Within HSE06+BSE, BaPbLu4O8 (space group Amm2) (under biaxial strain of +3% in the (001) plane) is found to have a RI at 589 nm (incl. excitons) of 2.173.

Within HSE06+BSE, rock salt GaN (-1% [001] uniaxial strain) is found to have a RI at 589 nm (incl. excitons) of 2.818. In the lab, unstrained GaN (hexagonal, P63mc) shows a refractive index of 2.33 (at 1240 nm, at 1 eV).

NaAgTe (space group Cmme) was studied in HSE06+BSE, where its RI at 589 nm (incl. excitons) equals 3.094.

ordered Ga0.2Al0.8N (space group Imm2) (+1% [100] uniaxial strain) was studied in HSE06+BSE, where its RI at 589 nm (incl. excitons) equals 2.238.

Within HSE06+BSE, CaMg5Se6 (space group C2/m) (at 8 GPa) is found to have a RI at 589 nm (incl. excitons) of 2.658.

ordered Ga0.5Al0.5N (space group P-4m2) (+1.6% biaxial (001) strain at constant perpendicular cell length) was studied in G0W0+BSE, where its RI at 589 nm (incl. excitons) equals 2.338.

Sr2SiO4 (space group I4/mmm) was studied in HSE06+BSE, where its RI at 589 nm (incl. excitons) equals 1.938. Experiment gives Sr2SiO4 (phase not stated) a refractive index of 1.752 (at 656.3 nm, greatest principal value).

GaAl2N3 (space group I-4m2) (+2.4% uniaxial strain along [100]) was studied in HSE06+BSE, where its RI at 589 nm (incl. excitons) equals 2.294. When GaAl2N3 (alloy, P63mc) is measured, the refractive index is 2.211 (film, along c, prism coupling at 632.8 nm).

Mg3CaO4 (space group Pmmm) was studied in HSE06+BSE, where its RI at 589 nm (incl. excitons) equals 1.883.

GaSiO3 (space group P-31m) (sheared by +0.75% between the [0001] and [11-20] axes) was studied in HSE06+BSE, where its RI at 589 nm (incl. excitons) equals 1.938.

Li3Sb (space group Fm-3m) (+3% biaxial strain in the (001) plane) was studied in G0W0+BSE, where its RI at 589 nm (incl. excitons) equals 3.801.

Within HSE06+BSE, MgBe2S3 (space group Cc) is found to have a RI at 589 nm (incl. excitons) of 2.360.

BeMg3Te4 (space group Cm) was studied in HSE06+BSE, where its RI at 589 nm (incl. excitons) equals 2.831.

Within HSE06+BSE, ScLu2AlO6 (space group C2/m) is found to have a RI at 589 nm (incl. excitons) of 2.067.

BaZnO2 (space group Cmcm) was studied in HSE06+BSE, where its RI at 589 nm (incl. excitons) equals 2.132.

Within HSE06+BSE, ordered Sr0.5Ca0.5SnO3 (space group Imm2) is found to have a RI at 589 nm (incl. excitons) of 2.046.

Sc2O2S (space group P-3m1) (-4.5% [0001] uniaxial strain) was studied in G0W0+BSE, where its RI at 589 nm (incl. excitons) equals 2.374.

Sr2CdBr6 (space group P-31m) (P = 1.5 GPa) was studied in HSE06+BSE, where its RI at 589 nm (incl. excitons) equals 2.006.

Within HSE06+BSE, ScInAlN3 (space group P3m1) (-1.5% [1-100] uniaxial strain) is found to have a RI at 589 nm (incl. excitons) of 2.837.

NaBiHf2O6 (space group R3) (+3% [11-20] uniaxial strain) was studied in HSE06+BSE, where its RI at 589 nm (incl. excitons) equals 2.332.

Within HSE06+BSE, ordered Sn0.25Si0.75O2 (space group Immm) is found to have a RI at 589 nm (incl. excitons) of 1.853.

Within HSE06+BSE, PbSH2 (space group Cm) is found to have a RI at 589 nm (incl. excitons) of 2.888.

MgAl2O4 (space group R3m) was studied in HSE06+BSE, where its RI at 589 nm (incl. excitons) equals 1.768. When MgAl2O4 (spinel, Fd-3m) is measured, the refractive index is 1.72 (visible light).

ordered K0.5Na0.5TlCl2 (space group P2/m) was studied in HSE06+BSE, where its RI at 589 nm (incl. excitons) equals 2.121.